* B1 hafnium carbide, biaxial ε$_{∥}$ = -1%, (110) plane: PBEsol electron-phonon coupling constant λ 0.174, electrons' mean free path at 300 K 25.09 nm
* rock salt niobium monocarbide: PBEsol electron-phonon coupling constant λ 0.797, electrons' mean free path at 300 K 4.130 nm; vs measured: electron–phonon coupling constant 0.72
* rock salt zirconium nitride (Fm$\bar{3}$m, no. 225): r²SCAN electron-phonon coupling constant λ 0.838, electrons' mean free path at 300 K 4.778 nm; vs measured: electron–phonon coupling constant 0.67
* bcc lithium metal: PBEsol electron-phonon coupling constant λ 0.460, electrons' mean free path at 300 K 11.48 nm; vs measured: Li (phase not stated): electron–phonon coupling constant 0.45 (point-contact (transport-like) lambda, free-electron model, point-contact spectroscopy)
* NbW (Pm$\bar{3}$m, no. 221): r²SCAN electron-phonon coupling constant λ 0.278, electrons' mean free path at 300 K 15.59 nm
* C15 Pt$_{2}$La: r²SCAN electron-phonon coupling constant λ 0.207, electrons' mean free path at 300 K 10.18 nm
* B32 LiGa: PBEsol (remark: doubtful) electron-phonon coupling constant λ 0.296, electrons' mean free path at 300 K 24.27 nm
* B2 ZrRu (Pm$\bar{3}$m, no. 221): PBEsol electron-phonon coupling constant λ 0.171, electrons' mean free path at 300 K 31.63 nm
* Ir (iridium), sheared by +3.6% between the [001] and [110] axes: PBEsol electron-phonon coupling constant λ 0.415, electrons' mean free path at 300 K 8.734 nm; vs measured: unstrained Ir (Fm-3m): electron–phonon coupling constant 0.34 (by McMillan's formula, inverted McMillan formula from Tc and the Debye temperature)
* ZrC (zirconium carbide) (Fm$\bar{3}$m, no. 225), using the TaC cell parameters: PBEsol electron-phonon coupling constant λ 0.131, electrons' mean free path at 300 K 40.86 nm
* rock salt scandium monosulfide (Fm$\bar{3}$m, no. 225), under uniaxial strain of +0.75% in the [110] direction: PBEsol electron-phonon coupling constant λ 0.790, electrons' mean free path at 300 K 3.083 nm; vs measured: unstrained ScS (rocksalt, Fm-3m): electron–phonon coupling constant 0.61 (ceramic, by McMillan's formula, specific heat with McMillan formula)
* AlNbC$_{2}$ (P3m1, no. 156): PBEsol (remark: doubtful) electron-phonon coupling constant λ 0.719